CdMg3O4 (Pm) by PBEsol → theoretical density 4.011 g/cm^3, average nearest-neighbor distance 1.993 angstrom, a-axis lattice constant 5.293 angstrom, b lattice parameter 3.333 angstrom, unit-cell edge length c 5.852 angstrom, lattice angle β of the conventional cell 90.36 degrees
ScB2N3 (P3m1, #156) by PBEsol → theoretical density 3.648 g/cm^3, average nearest-neighbor distance 1.634 angstrom, a-axis lattice constant 2.796 angstrom, unit-cell edge length c 14.60 angstrom, mean Sc-site bond distance (CN = 4) 1.986 angstrom
HZO (P2/c, #13) by PBEsol → theoretical density 6.602 g/cm^3, average nearest-neighbor distance 2.052 angstrom, a-axis lattice constant 5.639 angstrom, b lattice parameter 5.639 angstrom, unit-cell edge length c 5.984 angstrom, lattice angle β of the conventional cell 118.1 degrees
AuLiAsCl (Pmmn, #59) by PBEsol → theoretical density 6.643 g/cm^3, average nearest-neighbor distance 2.479 angstrom
ReHfSi (P-62m, #189) by r2SCAN → theoretical density 13.89 g/cm^3, average nearest-neighbor distance 2.574 angstrom, a-axis lattice constant 6.934 angstrom, unit-cell edge length c 3.383 angstrom, mean Re-site bond distance (CN = 12) 2.834 angstrom; vs expt.: a = 6.924, c = 3.389 Å (X-ray powder diffraction)
cubic perovskite barium titanium oxide, +1.6% isotropic strain within the (001) plane by r2SCAN → theoretical density 5.953 g/cm^3, average nearest-neighbor distance 2.168 angstrom, minimum distance from Ba to its nearest neighbors 2.832 angstrom, d_max from Ba to its first coordination shell 2.869 angstrom, strain along the (001) plane normal -1.098 %; vs expt.: unstrained BaTiO3 (cubic, Pm-3m): density = 6.02 g/cm³
CsCl-type PdMg (Pm-3m) by PBEsol → theoretical density 6.979 g/cm^3, average nearest-neighbor distance 2.723 angstrom, a-axis lattice constant 3.145 angstrom, mean Mg-site bond distance (CN = 8) 2.723 angstrom; vs expt.: a = 3.17 Å (B2)
Pb4SeS3 (Pm-3m, #221), +2.4% isotropic strain within the (001) plane by PBE → theoretical density 7.164 g/cm^3, average nearest-neighbor distance 3.017 angstrom, minimum distance from Se to its nearest neighbors 3.017 angstrom, d_max from Se to its first coordination shell 3.105 angstrom, strain along the (001) plane normal -0.516 %